PBEsol predicts that the (0001) surface of Ta4GeC3 [P63/mmc] has a vacuum work function of 5.08 eV. r2SCAN predicts that trigonal Pt2Ta4C3 [P-3m1] (spin-restricted) has a density of 16.29 g/cc, a crystal binding energy relative to isolated atoms of 7.93 eV atom⁻¹ and an electronic density of states at the Fermi level N(E_F) of 0.454 per eV per atom. PBEsol predicts that trigonal Sn4Pt3Ni [P-3m1] has a B_0 of 142 GPa. r2SCAN+rVV10 gives rhombohedral AgLaTe2 [R-3m] an enthalpy of formation of -1.10 eV atom⁻¹. r2SCAN gives rhombohedral TaTlF6 [R-3m] an average volume per atom of 16.9 A^3/atom. r2SCAN+rVV10 gives monoclinic Ni3CuTe4(10-1) [C2/m] (spin-restricted) a vacuum work function of 4.73 eV. r2SCAN predicts that triclinic Nb12Sn7O44 [P-1] has an enthalpy of formation of -2.52 eV atom⁻¹. r2SCAN gives tetragonal Ni4Hf3Sb4 [I-42m] a B_0 of 122 GPa. r2SCAN predicts that rhombohedral ordered In1.5Ga0.5O3(10-14) [R3] (remark: may be polar) has a surface energy of 1.49 J m-2. r2SCAN predicts that cubic SiO2 [Ia-3d] has an average volume per atom of 17.2 A^3/atom. Measurements on SiO2 (P3121) find a volume of 12.58 Å³/atom (diffraction). r2SCAN gives β-Ga2Se3(13-3) [Cc] a surface energy of 0.46 J m-2. r2SCAN predicts that orthorhombic SnPt4 [Cmmm] has an enthalpy of formation of -0.29 eV atom⁻¹. a search for surface states (r2SCAN+rVV10) gives tetragonal AlBeMgAgTe4 [I-4] a theoretical intrusion of empty surface bands into the bulk gap of 0.46 eV, a theoretical intrusion of filled surface bands into the bulk gap of 0.09 eV and a theoretical energy range of the band gap covered by surface states of 0.55 eV. r2SCANh predicts that triclinic Ag3AuIn2S6O24 [P-1] has a theoretical band-gap energy of 1.72 eV. r2SCAN gives rhombohedral Au3Ti3C2(0001) [R-3m] a surface energy of 0.92 J m-2. r2SCAN+rVV10 predicts that GaAl3Ge4As4O24 [Pmm2] has an energy separation to the next conduction band at the CBM of 1.61 eV, a smallest separation ΔE_min to the next band for near-edge hole states of 0.50 eV, a hole effective mass in the lightest direction of 1.25 mₑ, a hole effective mass in the heaviest direction of 1.88 mₑ, an energy separation between the VBM and the opposite-spin valence band edge of 0.00 eV and an energy separation to the next band at the valence band maximum of 0.79 eV.